Calculated properties

* Hf₂S₃Se₃Zr [Cm]: SevenNet-0+D3(BJ) (machine-learned potential) volume 22.9 Å³ per atom
* Co₂Nb₃Si₄Ta [C2]: r²SCAN volume 14.0 Å³ per atom
* Mg₂SeTe₃Zn₂ [Pm]: PET-OMat-S+D3(BJ) (machine-learned potential) volume 28.9 Å³ per atom
* ZrAg5 [P4/mmm]: PBEsol volume 17.4 Å³ per atom
* Ag₄CaGe₂S₈Sr [P222]: PBEsol volume 21.3 Å³ per atom
* Cu₃Ga₃Rh [P6₃/m]: PBEsol volume 13.0 Å³ per atom
* CaCu₂O₂ [I4₁/amd]: HSE06 volume 13.4 Å³ per atom
* orthorhombic Co₂Si: PBEsol volume 10.2 Å³ per atom [measured: volume 10.89 Å³/atom (diffraction)]
* Al₃NiSc₃Si₂ [P-62m]: PBEsol volume 16.2 Å³ per atom
* La4Co2Zn2Cd [P2/m]: MACE-MPA-0 (machine-learned potential) volume 24.5 Å³ per atom
* CuGa₃In [P2₁/m]: PET-OMat-S (machine-learned potential) volume 18.8 Å³ per atom
* B₂Co₂La [I4/mmm]: PET-MAD-S 1.6 (machine-learned potential) volume 13.1 Å³ per atom
* Pb₄SSnTe₄ [Cm]: PET-OMAD-S (machine-learned potential) volume 31.3 Å³ per atom
* Al₃Ti₂W [Amm2]: PBEsol volume 15.4 Å³ per atom
* Al₆AuCu₄Pd [I4/mmm]: r²SCAN volume 13.6 Å³ per atom
* CsHS [I4/m]: PBEsol volume 24.3 Å³ per atom
* BMg₂Pd₂Pt₄ [I4/mmm]: r²SCAN volume 14.6 Å³ per atom
* Ca3Pt3Ni2PdGe6 [F222]: PBEsol volume 17.7 Å³ per atom
* Al₃In₃N₇Sc [Cm]: MACE-MPA-0 (machine-learned potential) volume 13.2 Å³ per atom
* Au₉Mg₂ [C2/m]: PBEsol volume 16.9 Å³ per atom
* WPtAg [P4/nmm]: r²SCAN volume 16.0 Å³ per atom
* Al₅InPt₄ [Cm]: PBEsol volume 16.5 Å³ per atom
* Au8Ag2InSn [C2/m]: PET-MAD-S 1.6 (machine-learned potential) volume 18.5 Å³ per atom
* AgBO₂ [I-42d]: PBEsol volume 9.1 Å³ per atom
* HfN₂Zn [P3m1]: r²SCAN volume 12.0 Å³ per atom
* NO₂TaZn [I4/mcm]: MACE-MPA-0+D3(BJ) (machine-learned potential) volume 11.5 Å³ per atom
* GaPSbSr₂ [P2₁/m]: r²SCAN volume 30.4 Å³ per atom
* AsAuN₂Ti₄ [P-6m2]: PBEsol volume 12.8 Å³ per atom
* Sn5PbO8 [P-1]: LDA volume 16.2 Å³ per atom
* Ag₂Au₂La [I4/mmm]: N12 volume 21.8 Å³ per atom
* CoGeZr [P4/nmm]: PBEsol volume 15.3 Å³ per atom
* Al₂SiTe [I-42d]: r²SCAN volume 26.4 Å³ per atom